Computed values

According to hybrid DFT (HSE06), the (010) surface of Na3ErCl6 (P21/c) (3.6 Å film) has a CBM depth below vacuum of 3.98 eV. According to DFT (r2SCAN), the C_i[0] defect in orthorhombic PtAu3 (Pmm2, no. 25) (32 atoms/cell) has a displacement d_max of the most displaced host atom of 0.164 Å. At the DFT (r2SCAN) level, the (100) surface of HfGeTe (P4/nmm) (3.8 Å film) shows a density of states within about 0.2 eV of the Fermi energy of 0.651 states/eV per atom. At the hybrid DFT (HSE06) level, the monoclinic AgNiO2 (001) surface (C2/c, no. 15) (7.4 Å thick) shows a CBM depth below vacuum of 4.83 eV. At the hybrid DFT (HSE06) level, UBi (Fm-3m) shows an atomic volume of 34.6 Å³/atom. In experiments on UBi (Fm-3m), the volume is 32.22 Å³/atom (diffraction). At the MS2 level, the rhombohedral Mg3V2O8 (0001) surface (R-3m, no. 166) (9.1 Å thick) shows an ionization potential (IP) of 7.06 eV. At the hybrid DFT (HSE06) level, BaMgO2 (P3121) shows a bulk modulus B0 of 86 GPa. At the DFT (r2SCAN) level, the monoclinic Sc6SiS5 (010) surface (C2/m, no. 12) (11.0 Å thick) shows a density of states within about 0.2 eV of the Fermi energy of 0.544 states/eV per atom. According to evGW0@r²SCAN, monoclinic Na3InP2O8 (C2/m, no. 12) has a computed widest band gap in the vicinity of the Fermi level of 6.712 eV and a computed HOMO-LUMO energy gap ΔEHL of 6.712 eV. At the r²SCAN+rVV10 level, monoclinic CoPS (P21/c, no. 14) shows a computed energy gap of 0.56 eV. In the lab, CoPS (pyrite-type derivative, tetragonal) shows a band gap of 0.4 eV (298 K). At the r²SCAN+D3(BJ)-ATM level, the V_C[0] defect (site 2 of 2) in hexagonal Ti6TaAlC4 (P-6m2, no. 187) (48-atom supercell, elemental reference states) shows a formation energy E_f of 2.36 eV. At the PBEsol+U level, MgTaVO6 (Cm) shows an atomic volume of 11.7 Å³/atom. According to vdW-DF-C09, a neutral Mo vacancy in Mo3S3I (R-3) (28-atom cell, from the pure elements) (remark: doubtful: it includes the strain energy of another functional's geometry) has a formation energy E_f of 2.46 eV. According to DFT (r2SCAN), the hexagonal RuZn2Si (10-10) surface (P63/mmc, no. 194) (6.9 Å thick) (remark: doubtful) has a density of states within about 0.2 eV of the Fermi energy of 0.436 states/eV per atom. According to DFT (PBEsol), the trigonal Mg2Pd4In3 (11-20) surface (P-3m1, no. 164) (6.8 Å thick) has a work function of 4.29 eV. At the r²SCAN+D3(BJ)-ATM level, the Sn_Ge defect in orthorhombic Cu2GeS2Se (Imm2, no. 44) (1 out of 5) shows a density of states within about 0.4 eV of the Fermi energy of 0.077 states/eV per atom. According to MACE-MPA-0 (machine-learned potential), the Si_Al defect (4-fold site) in hexagonal Ba4CaInAl5 (P-6m2, no. 187) (1 out of 20) has an energy of substitution of 0.04 eV. At the HSE06+D3(BJ) level, the S_Se[0] defect (site 4 of 4) in monoclinic W3VS4Se4 (Cm, no. 8) (24-atom supercell, elemental reference states) (remark: doubtful: it includes the strain energy of another functional's geometry) shows a formation energy E_f of -0.47 eV. At the DFT (r2SCAN) level, tetragonal VCo5Cu2 (I4/mmm, no. 139) (remark: doubtful) shows a lattice parameter a of 3.532 Å, a c-axis lattice parameter of 14.45 Å, a crystallographic density Dx of 8.709 g/cc, an average nearest-neighbor distance ⟨dNN⟩ of 2.497 Å and a mean bond length at the V site for 12-fold coordination of 2.504 Å. At the mBEEF level, a two-dimensional (2D) nanosheet of orthorhombic Pb2SBr2 (Cmcm, no. 63) (1 monolayer) (remark: doubtful: it includes the strain energy of another functional's geometry) shows a formation energy from the elements of -0.80 eV atom⁻¹. At the PBEsol+DMFT level, tetragonal TiCoAgAl (P4mm, no. 99) shows a largest long-lived d-shell local moment in the paramagnetic state of 0.274 Bohr magnetons and a maximum short-time (τ = 0) d-shell moment of 1.645 Bohr magnetons. According to r²SCAN+rVV10, orthorhombic HfSi3O8 (Immm, no. 71) (remark: doubtful: it includes the strain energy of another functional's geometry) has an alloy formation enthalpy from the P42/mnm parent compounds HfO2 and SiO2 of 171.4 meV/atom. According to hybrid DFT (HSE06), the V_Sb[0] defect in pyrochlore Ca2Sb2O7 (44 atoms/cell) has a computed widest band gap in the vicinity of the Fermi level of 1.303 eV, a computed HOMO-LUMO energy gap ΔEHL of 0.000 eV, a net spin magnetic moment per cell of 5 Bohr magnetons and a maximum local spin moment of 0.637 Bohr magnetons. Measurements on undoped Ca2Sb2O7 (weberite, Imma) find a band gap of 3.9 eV. According to hybrid DFT (HSE06), the Ni_Zn[0] defect (site 3 of 3) in orthorhombic Ni4AuZn3 (Pmma, no. 51) (32 atoms/cell) has a density of states within about 0.4 eV of the Fermi energy of 0.366 states/eV per atom. According to DFT (PBEsol), the Au_Zn defect in hexagonal Sr2NiZn2P3 (P63/mmc, no. 194) (1 out of 12) has a density of states within about 0.4 eV of the Fermi energy of 0.422 states/eV per atom. According to MS-B86bl, a neutral vanadium self-interstitial in trigonal VW2TaS8 (P3m1, no. 156) (36-atom supercell, elemental reference states) (remark: doubtful: it includes the strain energy of another functional's geometry) has a formation energy E_f of 2.11 eV. At the PBEsol+D3 level, trigonal RbMgSbBr6 (P312, no. 149) (remark: doubtful) shows a harmonic mean of the directional hole effective masses of 7.233 m_e. According to PET-OMat-S+D3(BJ) (machine-learned potential), Ru substituting for In in CuAu-ordered CuInS2 (P-4m2) (1 in 8) has an energy of substitution of 2.01 eV. According to HLE16, Pt substituting for V in B-V2O5 (C2/c) (8.33% Pt) has a net spin magnetic moment per cell of 1 Bohr magnetons and a maximum local spin moment of 0.658 Bohr magnetons. According to DFT (r2SCAN), the Te_Sb defect in rhombohedral Al7P4Sb3 (R3, no. 146) (1 out of 12) has a computed widest band gap in the vicinity of the Fermi level of 1.540 eV and a computed HOMO-LUMO energy gap ΔEHL of 0.000 eV. At the BEEF-vdW level, tetragonal Cs2ThIBr5 (I4mm, no. 107) shows an alloy formation enthalpy from the Fm-3m parent compounds Cs2ThI6 and Cs2ThBr6 of 3.010 meV/atom. According to DFT (PBEsol), rhombohedral CuCo3Ni2S8 (R3m, no. 160) has a lattice parameter a of 6.551 Å and a c-axis lattice parameter of 16.16 Å.